Calculated properties

| Compound | Space group | System | Theory | Remark | Result | measured |
|---|---|---|---|---|---|---|
| NbSi3C2Ge2 | P3m1 | - | MACE-MPA-0 (machine-learned potential) | doubtful: it includes the strain energy of another functional's geometry | formation energy 0.13 eV per atom | - |
| Pb2Si | Imm2 | +0.75% uniaxial strain along [100] | LAK | - | volume 36.4 Å³ per atom | - |
| InAlSbAs | Pmm2 | - | PBEsol | without LO-TO splitting | highest zone-center phonon frequency 323 cm⁻¹ | - |
| V3Pb | P63/mmc | - | r²SCAN | - | volume 16.1 Å³ per atom | V3Pb (Pm-3n): volume 15.04 Å³/atom (diffraction) |
| rutile titanium dioxide | - | - | WC | without LO-TO splitting | highest zone-center phonon frequency 804 cm⁻¹ | highest zone-centre phonon 826 cm⁻¹ (rutile, Raman-active B2g mode) |
| LaSb2As3 | P-6m2 | - | PET-OMAD-S (machine-learned potential) | - | elastic constant C44 46.51 GPa; Poisson's ratio (Hill average) 0.326; longitudinal speed of sound in a polycrystal 3.865 km/s; transverse speed of sound in a polycrystal 1.963 km/s; elastic Debye temperature 221.6 K | - |
| bcc cobalt | - | - | BLYP | - | density of states within about 0.2 eV of the Fermi level 1.589 states/eV per atom; mean Fermi velocity 3.047 10⁵ m/s; spin polarisation near the Fermi level -82.22 %; largest spin moment on one atom 1.733 μB | Co (Im-3m): ordered moment 1.7 μB (film, for Co) |
| α-ferrous sulfate | - | spins ferromagnetic | revPBE | - | largest spin moment on one atom 3.651 μB | FeSO4 (orthorhombic, Cmcm): ordered moment 4.1 μB (for Fe, 4.2 K) |
| cubic perovskite BaFeO3 | - | spins ferromagnetic | PBEsol | - | density of states within about 0.4 eV of the Fermi level 0.262 states/eV per atom; spin polarisation near the Fermi level -22.77 %; largest spin moment on one atom 2.859 μB | - |
| InBSb2 | R3m | - | PBE | doubtful | mean Fermi velocity 4.530 10⁵ m/s | - |
| Pt8Ge3Si | Pmm2 | - | WC | - | density of states within about 0.4 eV of the Fermi level 0.393 states/eV per atom | - |
| WMo3S6Se2 | Pm | - | PBE+D3(BJ) | - | volume 17.9 Å³ per atom | - |
| CdHgZn2S4 | P1 | Cm order with 54% unlike pairs | PET-OMat-S (machine-learned potential) | - | energy relative to the Cm order with 46% unlike pairs -20.16 meV/atom | - |
| CdGeP2 | R3m | -1.5% biaxial strain in the (0001) plane | PET-OMat-S (machine-learned potential) | - | volume 23.4 Å³ per atom | unstrained CdGeP2 (I-42d): volume 22.15 Å³/atom (diffraction) |
| fluorite-type CoSi2 | Fm-3m | at 3 GPa | PET-OMat-S (machine-learned potential) | without LO-TO splitting | highest zone-center phonon frequency 351 cm⁻¹ | - |
| KF | Fm-3m | +2% uniaxial strain along [001] | revPBE+D3(BJ) | - | volume 19.6 Å³ per atom | unstrained KF (Fm-3m): volume 19.11 Å³/atom (diffraction) |
| ZrCo3B2 | P6/mmm | +2% uniaxial strain along [11-20], other dimensions held | PBEsol | without LO-TO splitting | highest zone-center phonon frequency 657 cm⁻¹ | - |
| K2AgCoF6 | Fm-3m | +1% biaxial strain in the (001) plane, other dimensions held | PET-OMat-S (machine-learned potential) | - | energy relative to the unstrained cell 1.115 meV/atom; mean in-plane stress, positive in tension 1.138 GPa | - |
| O3-NaScO2 | - | +3% biaxial strain in the (0001) plane, other dimensions held | GW (G0W0@PBEsol) | - | calculated band gap 6.43 eV | - |
| Ba2SrTi3O9 | Cmmm | - | PBE | - | mean electron effective mass 0.57 electron masses | - |
| high quartz (silica) | - | at 9 GPa | rigid-ion Morse (force field) | - | enthalpy relative to the P3121 structure 111.7 meV/atom | - |
| BaAl2HfO6 | P4/mmm | - | rev-vdW-DF2 | - | hole mass (harmonic mean over directions) 2.043 m_e | - |
| δ′-dititanium nitride | - | - | LDA (VWN) | - | density of states at the Fermi level 0.407 states/eV per atom | - |
| RbKO | P4/nmm | - | PBEsol | - | lattice constant a 4.611 Å; lattice constant c 6.633 Å; density 3.310 g/cm³; mean distance to the nearest neighbour 2.551 Å | - |